First-principles data

r²SCAN+SOC run on Nb4VGa3 (space group I4/mcm), (101) surface, 8.9 Å film finished: theoretical bandgap = 0.00 eV
rev-vdW-DF2 run on TiPtSeSTe2 (space group P1) (remark: doubtful: it relaxed to a cell whose proportions differ from the given one's by over 8%) finished: theoretical bandgap = 0.00 eV
DFT (r2SCAN) run on orthorhombic CaNiIn2 (space group Cmcm), (0 0 1)-oriented surface, 15.0 Å thick finished: theoretical bandgap = 0.00 eV
HISS run on rhombohedral MgI2 (magnesium diiodide) (space group R-3m), two-dimensional crystal, 2 ML finished: theoretical bandgap = 4.99 eV
TM run on CuBiSeTe (space group R-3m) finished: theoretical bandgap = 0.45 eV
DFT-PBEsol run on Ni4Au2Sn7 (space group C2/m), (001) surface, 8.2 Å film finished: theoretical bandgap = 0.00 eV
DFT-PBEsol run on tetragonal CaRhSiN (space group P4/nmm), (1 0 0)-oriented surface, 7.7 Å thick finished: theoretical bandgap = 0.00 eV
DFT (r2SCAN) run on orthorhombic Ca4BiTe2Br (space group Cccm) finished: theoretical bandgap = 0.75 eV
HISS+SOC run on monoclinic Li3TaO4 (trilithium tantalate) (space group C2/m), (0 1 0)-oriented surface, 6.1 Å thick finished: theoretical bandgap = 6.86 eV; vs experimental value: bulk Li3TaO4 (alloy, Fm-3m): band gap 4.65 eV
r²SCAN+rVV10 run on tetragonal Pt2Si (diplatinum silicide) (space group I4/mmm) finished: theoretical bandgap = 0.00 eV
ωB97X run on CdHgZn2Se4 (space group Cm) finished: theoretical bandgap = 5.28 eV
hybrid DFT (HSE06) run on ZrNbSb (space group Pnma), (100) surface, 14.7 Å film finished: theoretical bandgap = 0.00 eV
hybrid DFT (HSE06) run on CrAl8 (space group I4/mmm), (001) surface, 5.9 Å film finished: theoretical bandgap = 0.00 eV
DFT-PBEsol run on tetragonal AgAlSe2 (silver aluminium diselenide) (space group P42/m), (1 0 1)-oriented surface, 8.6 Å thick finished: theoretical bandgap = 2.15 eV; vs experimental value: bulk AgAlSe2 (chalcopyrite, I-42d): band gap 2.55 eV
r²SCAN+rVV10 run on tetragonal Zr2Ni2Sn (space group P42/mnm), (1 0 0)-oriented surface, 3.5 Å thick finished: theoretical bandgap = 0.00 eV
hybrid DFT (HSE06) run on tetragonal W2RuPt (space group I4/mmm) finished: theoretical bandgap = 0.00 eV
DFT-PBEsol run on rhombohedral FrLuS2 (space group R-3m), (11-20)-oriented surface, 4.0 Å thick finished: theoretical bandgap = 2.78 eV
hybrid DFT (HSE06) run on rhombohedral In5NP4 (space group R3m), (11-20)-oriented surface, 8.1 Å thick finished: theoretical bandgap = 1.54 eV
DFT (LDA) run on Tl2CdGeSe4 (space group I-42m), (001) surface, 16.7 Å film finished: theoretical bandgap = 0.00 eV; vs experimental value: bulk Tl2CdGeSe4 (tetragonal, I-42m): band gap 1.71 eV
rVV10 run on monoclinic PbGeI4 (space group C2/m), two-dimensional crystal, 3 ML finished: theoretical bandgap = 2.03 eV
DFT-PBEsol run on AgIn5, thin (010)-oriented layer, ca. 13 Å thick, outermost indium exchanged for cadmium finished: theoretical bandgap = 0.00 eV
HISS run on monoclinic RbSnCl3 (rubidium trichlorostannate) (space group P21/m) finished: theoretical bandgap = 4.08 eV
DFT (LDA) run on tetragonal Cr3NAs (space group I4/mcm), (1 0 0)-oriented surface, 5.3 Å thick (remark: doubtful) finished: theoretical bandgap = 0.00 eV
SOGGA run on tetragonal YSc4Pd5 (space group P4/mmm), (1 0 1)-oriented surface, 13.0 Å thick finished: theoretical bandgap = 0.00 eV